Computed values

## silver gallium selenide (space group P4̄m2)
B1WC results
calculated band gap: 0.8 eV
expt.: AgGaSe2 (I-42d): band gap 1.79 eV (single crystal, 80 K, optical absorption edge)